Computed values

Within r2SCAN+D3(BJ), WTiMo2S8 [P-6m2] is found to have a lattice constant a of 3.204 Å and a lattice constant c of 24.52 Å.

Within DFT-PBE, Ti2CuAl [Pmmm] is found to have a lattice constant a of 2.909 Å, a lattice constant b of 3.906 Å and a lattice constant c of 5.365 Å.

Within DFT (r2SCAN), MgLaGa [P31m] is found to have a lattice constant a of 7.592 Å and a lattice constant c of 4.620 Å.

Within DFT (r2SCAN), C substituting for B in TiCrB4 [P6/mmm] (6.25% C) is found to have a lattice constant a of 3.004 Å, a lattice constant c of 6.283 Å, a mean distance from the doped site to its 3 nearest neighbours of 1.694 Å and a change in volume per atom of -0.247 %.

A15 Ti3Pt was studied in DFT-PBEsol, where its lattice constant a equals 4.979 Å. As measured, it has a = 5.032 Å (A15).

Within DFT-PBEsol, WP [I41md] is found to have a lattice constant a of 3.211 Å, a lattice constant c of 11.11 Å, a density of 12.45 g/cm³, a mean distance to the nearest neighbour of 2.448 Å and a shortest distance between two atoms of 2.448 Å. Experimentally, WP (MnP type, Pnma) has a density of 12.06 g/cm³ (direct density measurement).

Within DFT-PBEsol, Ga3PAsSb [Imm2] is found to have a lattice constant a of 4.052 Å, a lattice constant b of 4.053 Å and a lattice constant c of 17.22 Å.

A gallium dopant on a silicon site in TiSiO4 [C2] (1/6 substitution) was studied in DFT-PBEsol, where its lattice constant a equals 5.636 Å, its lattice constant b equals 9.687 Å, its lattice constant c equals 9.083 Å, its mean distance from the doped site to its 4 nearest neighbours equals 1.816 Å and its change in volume per atom equals 0.781 %.

Within DFT-PBEsol, an antimony dopant on a molybdenum site in VMoN2 [P-6m2] (1/8 substitution) is found to have a lattice constant a of 2.797 Å, a lattice constant c of 11.05 Å, a mean distance from the doped site to its 6 nearest neighbours of 2.339 Å and a change in volume per atom of 2.648 %.

Within DFT-PBE, GaSc3N4 [Cmmm] is found to have a lattice constant a of 6.251 Å, a lattice constant b of 9.056 Å, a lattice constant c of 3.154 Å, a density of 4.847 g/cm³, a mean distance to the nearest neighbour of 2.206 Å and a mean distance from Ga to its 6 nearest neighbours of 2.224 Å.

AlGaN2 [P-4m2] was studied in DFT (r2SCAN), where its lattice constant a equals 3.138 Å and its lattice constant c equals 8.851 Å.

A manganese dopant on an iron site (next to 2 Co, 4 Fe and 6 Ni) in Fe2CoNi2 [Cm] (doped with 25% manganese) was studied in DFT-PBE, where its lattice constant a equals 8.382 Å, its lattice constant b equals 2.530 Å, its lattice constant c equals 6.216 Å, its mean distance from the doped site to its 12 nearest neighbours equals 2.551 Å and its change in volume per atom equals 1.104 %.

zinc-blende ScN was studied in DFT-PBE, where its lattice constant a equals 4.895 Å, its density equals 3.339 g/cm³, its mean distance to the nearest neighbour equals 2.120 Å and its mean distance from Sc to its 4 nearest neighbours equals 2.120 Å. In experiments on ScN (Fm-3m), the density is 4.2 g/cm³.

MoSi2-type OsAl2 (biaxially strained by -1.6% in the (001) plane) was studied in DFT-PBE, where its lattice constant a equals 3.133 Å and its lattice constant c equals 8.440 Å. As measured, unstrained OsAl2 (MoSi2 type, I4/mmm) has a = 3.162, c = 8.302 Å.

A chromium dopant on a platinum site in 1T-PtSe2 [P-3m1] (1/9 substitution) was studied in rev-vdW-DF2, where its lattice constant a equals 3.761 Å, its lattice constant c equals 5.068 Å, its mean distance from the doped site to its 6 nearest neighbours equals 2.505 Å and its change in volume per atom equals 0.340 %.

NbSSe [R3m] was studied in PBE+D3(BJ), where its lattice constant a equals 3.356 Å, its lattice constant c equals 18.23 Å, its density equals 5.712 g/cm³, its mean distance to the nearest neighbour equals 2.506 Å and its mean spacing of the layers equals 6.077 Å.

Within DFT-PBEsol, Te [Cmmm] is found to have a lattice constant a of 4.433 Å, a lattice constant b of 4.460 Å, a lattice constant c of 3.144 Å, a density of 6.818 g/cm³, a mean distance to the nearest neighbour of 3.144 Å and a shortest distance between two atoms of 3.144 Å. In experiments on Te (hexagonal chains, P3121), the density is 6.25 g/cm³ (298 K).

Within DFT-PBE, TaMo3CN3 [P3m1] is found to have a lattice constant a of 2.893 Å, a lattice constant c of 11.49 Å, a density of 10.42 g/cm³, a mean distance to the nearest neighbour of 2.179 Å and a mean distance from Mo to its 6 nearest neighbours of 2.182 Å.

Within DFT-PBEsol, CaBe2Ge2-type LaIr2Si2 is found to have a lattice constant a of 4.174 Å, a lattice constant c of 9.919 Å, a density of 11.14 g/cm³, a mean distance to the nearest neighbour of 2.584 Å and a shortest distance between two atoms of 2.434 Å. In experiments on it, a = 4.187, c = 9.938 Å (powder XRD).

Within PBE+D3(BJ), Mo2Se3Te [P3m1] is found to have a lattice constant a of 3.332 Å and a lattice constant c of 12.97 Å.

A platinum dopant on a gold site in PdAu [R-3m] (+0.8% biaxial strain in the (0001) plane (cubic {111}), 1 in 16 substituted) was studied in DFT-PBEsol, where its lattice constant a equals 2.840 Å, its lattice constant c equals 13.58 Å, its mean distance from the doped site to its 12 nearest neighbours equals 2.802 Å and its change in volume per atom equals -0.196 %.

Within DFT-PBEsol, an indium dopant on a tin site (site 2 of 2) in Ag3Cu3Sn2 [Pmm2] (doped with 25% indium) is found to have a lattice constant a of 4.479 Å, a lattice constant b of 5.765 Å, a lattice constant c of 4.972 Å, a mean distance from the doped site to its 12 nearest neighbours of 2.867 Å and a change in volume per atom of -0.494 %.

B19 TiPt [Pmma] was studied in DFT-PBEsol, where its lattice constant a equals 4.569 Å, its lattice constant b equals 2.740 Å, its lattice constant c equals 4.821 Å, its density equals 13.37 g/cm³, its mean distance to the nearest neighbour equals 2.723 Å and its shortest distance between two atoms equals 2.723 Å. When it is measured, a = 4.59 Å (powder, X-ray diffraction, on the paper's own axes).

A carbon dopant on a hydrogen site in fluorite-type NbH2 [Fm-3m] (1/16 substitution) was studied in DFT (r2SCAN), where its lattice constant a equals 4.613 Å, its mean distance from the doped site to its 4 nearest neighbours equals 1.990 Å and its change in volume per atom equals 4.589 %.

A platinum dopant on a copper site (site 2 of 2) in Ti3Cu2Al2 [I4mm] (doped with 25% platinum) was studied in DFT (r2SCAN), where its lattice constant a equals 2.901 Å, its mean distance from the doped site to its 12 nearest neighbours equals 2.741 Å and its change in volume per atom equals 1.670 %.

Within DFT-PBE, a gallium dopant on a cadmium site in alpha-CdSO4 (1/4 substitution) is found to have a lattice constant a of 6.605 Å, a lattice constant b of 4.837 Å, a lattice constant c of 4.858 Å, a mean distance from the doped site to its 6 nearest neighbours of 2.288 Å and a change in volume per atom of -0.776 %.

Pt2SSe3 [P2/m] was studied in PBE+D3(BJ), where its lattice constant a equals 6.447 Å, its lattice constant b equals 3.720 Å, its lattice constant c equals 9.596 Å, its density equals 9.512 g/cm³, its mean distance to the nearest neighbour equals 2.466 Å and its β of the conventional cell equals 90.26 °.

KBiS2 [R-3m] was studied in DFT-PBEsol, where its lattice constant a equals 4.086 Å, its lattice constant c equals 21.99 Å, its density equals 4.891 g/cm³, its mean distance to the nearest neighbour equals 2.914 Å and its shortest distance between two atoms equals 2.833 Å. As measured, KBiS2 (R-3m) has a = 4.13, c = 22.095 Å (293 K, synchrotron powder diffraction).

Within DFT-PBEsol, a germanium dopant on a silicon site in C11b WSi2 (1/18 substitution) is found to have a lattice constant a of 3.209 Å, a lattice constant c of 7.834 Å, a mean distance from the doped site to its 10 nearest neighbours of 2.638 Å and a change in volume per atom of 0.649 %.

Pb2SeTe [R-3m] was studied in DFT-PBEsol, where its lattice constant a equals 4.431 Å and its lattice constant c equals 21.69 Å.

MgCdS2 [R-3m] was studied in DFT (r2SCAN), where its lattice constant a equals 3.773 Å and its lattice constant c equals 18.51 Å.

Within DFT-PBEsol, an indium dopant on a gallium site (next to 4 Sb) in Ga2AlAsSb2 [P21] (1/8 substitution) is found to have a lattice constant a of 4.242 Å, a lattice constant b of 6.985 Å, a lattice constant c of 11.23 Å, a mean distance from the doped site to its 4 nearest neighbours of 2.758 Å and a change in volume per atom of 1.682 %.